compound & space group & system & functional & remark & result & expt. \\
\hline
CaIrSi$_3$ (1 1 2) surface & I4mm & - & DFT (r2SCAN) & - & surface formation energy 1.2 J m⁻² & - \\
Al$_3$Cu$_5$In$_2$O$_{10}$ & P$\bar{1}$ & - & DFT (r2SCAN) & - & mean atomic volume 11 Å³/atom & - \\
LaO$_6$SbTi & P312 & - & r²SCAN+rVV10, averaged at 300 K & - & average hole effective mass 7.54 m_0 & - \\
O$_3$Rh$_2$(II) & - & (2 1 1) face & DFT (r2SCAN) & - & surface formation energy 2.0 J m⁻² & - \\
As$_2$CsCu$_4$ (0001) surface & P6$_3$/mmc & - & r²SCAN+rVV10 & - & surface formation energy 0.5 J m⁻² & - \\
PPt$_5$Zn & P4/mmm & - & DFT (r2SCAN) & - & formation enthalpy -0.5 eV per atom & - \\
HNa & Fm$\bar{3}$m & - & DFT (r2SCAN) & - & mean atomic volume 14 Å³/atom & volume 14.53 Å³/atom (diffraction) \\
Al$_3$Pt$_2$ & P$\bar{3}$m1 & - & DFT (r2SCAN) & - & formation enthalpy -1.1 eV per atom & formation enthalpy -475 kJ/mol (quoted from the de Boer and Pretorius compilations) \\
ThNi2 & I4/mmm & - & DFT-PBE & - & net magnetization 0.0 μB per atom & - \\
Si: silicon with 1 Al, 1 Si and 1 H added, in charge state +2, structure 5b5998 & - & - & our DFT code (PBEsol) & - & energy change from the start -0.68 eV & - \\
O$_{11}$Sr$_{12}$ & P4/mmm & - & r²SCAN+rVV10 & - & crystallographic density D$_x$ 4.92 g cm⁻³; cohesive energy (E$_{coh}$) 5.25 eV per atom; total density of states (TDOS) at E$_F$ 0.061 per eV per atom & - \\
HSi$_3$Y$_5$ & P6$_3$/mcm & spin-restricted & DFT-PBE & - & crystallographic density D$_x$ 4.53 g cm⁻³; cohesive energy (E$_{coh}$) 4.84 eV per atom; total density of states (TDOS) at E$_F$ 0.55 per eV per atom & - \\
AcPt2Pb2 & I4/mmm & - & DFT-PBE & - & crystallographic density D$_x$ 13.16 g cm⁻³; formation energy ΔE$_{cp}$ relative to the most competing phases 39 meV atom⁻¹; cohesive energy (E$_{coh}$) 4.69 eV per atom; total density of states (TDOS) at E$_F$ 0.60 per eV per atom & - \\
L12 LaPb$_3$ & Pm$\bar{3}$m & - & DFT-PBE & - & mean atomic volume 31 Å³/atom & volume 29.52 Å³/atom (diffraction) \\
Cl$_5$In$_3$Sn (0 1 1) surface & Pc & - & r²SCAN+rVV10 & - & surface formation energy 0.2 J m⁻² & - \\
AlIn$_3$Sb$_4$ (strain: −1%) & - & - & golden rule on k·p from HSE with spin-orbit coupling, exact exchange interpolated by composition & - & second-order radiative rate coefficient B 1.51 10⁻¹⁰ cm³/s & - \\
CuGa$_3$Lu & I4mm & H in an interstitial position & BEEF-vdW & - & E$_{bind}$ (single H interstitial) -0.75 eV; relaxation volume of one H interstitial 4.9 Å3; H-induced change in net cell magnetic moment (one atom added) 0.00 Bohr magnetons & - \\
BaZnO2 & Pnma & - & DFT (r2SCAN) & - & crystallographic density D$_x$ 6.15 g cm⁻³; cohesive energy (E$_{coh}$) 4.50 eV per atom & - \\
CH3|Si1Ge1|CH3 at −1.5% strain with 18×10¹² electrons per cm² & - & - & VASP (PBE, rigid bands) & - & gate bias (V$_G$) 3.51 V; t$_{CET}$ 1.63 nm & - \\
OV⁰ in strained 3C-SiC (3 side C atoms, ε = (−1.5, −1.5, +1)%) & - & - & VASP (PBE, k-mesh) & - & ZPL energy 0.9542 eV; Huang-Rhys coupling constant S 0.600 & - \\
ClOTl & R$\bar{3}$m & - & r²SCAN+rVV10 & - & mean atomic volume 19 Å³/atom & - \\
GaN, doped with 10^15.2 cm⁻³ Mg, grown at 950 °C with anion share 1 and 10^0 bar of hydrogen, annealed at 850 °C & - & - & HSE (33% exact exchange) & hydrogen from H2 or its compound with the anion, whichever gives it the lower chemical potential & acceptor transition level relative to the VBM 0.461 eV & - \\
VRuSb & I4mm & - & r²SCAN+rVV10 & - & largest site-resolved magnetic moment 1.44 Bohr magnetons; net magnetization 0.00 T; abs((N_↑ − N_↓)/(N_↑ + N_↓)) at E$_F$ 0.0 %; ferromagnetic stabilization energy relative to the lowest competing magnetic order -26.8 meV per magnetic atom & - \\
Na3NO4 & Pmn21 & - & DFT (r2SCAN) & - & calculated energy gap 4.1 eV & - \\